Simulation summary

palladium selenide (PdSe) [#194], (112̄0) slab, 7.6 Å slab by PBEsol -> work function φ 5.09 eV
Br₂CsGeI [#6], V_I (q = 0), supercell of 30 atoms by PBEsol (remark: doubtful: the moment doesn't fit the electron count, so bands are partly filled on this k-mesh) -> total spin magnetic moment of the cell 0.556 μB, largest atomic spin magnetic moment 0.106 μB
sodium zinc antimonide (NaZnSb) [#129] by PET-OMat-S (machine-learned potential) -> average volume per atom 25.2 A^3/atom; vs measured: volume 24.61 Å³/atom (diffraction)
molybdenum vanadium sulfide (MoVS₄) [#187], v_V (q = 0), 24-site supercell, all Δμ = 0 relative to the elemental phases by PBE+D3(BJ) -> E_form 5.36 eV